Compound  Space group  Case  Theory  Result  experimental value
orthorhombic GeSb₂SeTe₃  Imm2, no. 44  -  DFT-LDA  volume 29.8 Å³/atom  -
B20 cobalt monosilicide  P2₁3, no. 198  ε_biax = +1.6% in the (111) plane  GGA-PBEsol  volume 10.8 Å³/atom  -
trigonal ordered Mo₀.₅W₀.₅Se₂  P-3m1, no. 164  -  DFT-LDA  calculated smallest direct gap 1.309 eV  Mo0.5W0.5Se2 (alloy, P63/mmc): smallest direct gap 1.56 eV (optical absorption at room temperature)
orthorhombic GeMoO₅  Pmn2₁, no. 31  -1.5% strain applied along the [010] axis  GGA-PBEsol  lattice constant a 3.717 Å; lattice constant b 3.630 Å; lattice constant c 12.55 Å; density 4.873 g/cm³; mean distance to the nearest neighbour 1.835 Å; shortest distance from Ge to its first shell of neighbours 1.815 Å  -